DFT results

Compound, Space group, Case, Method, Remark, Top optical phonon [cm⁻¹], observed
wurtzite indium arsenide, "P63mc, No. 186", uniaxial [0001] strain of -1.6%, PBEsol, without LO-TO splitting, 212, "InAs (P63mc): highest zone-centre phonon 217.2 cm⁻¹ (nanostructure, 78 K, Raman scattering)"
orthorhombic MoNbS4, "Amm2, No. 38", -, r2SCAN+D3(BJ), without LO-TO splitting, 401, -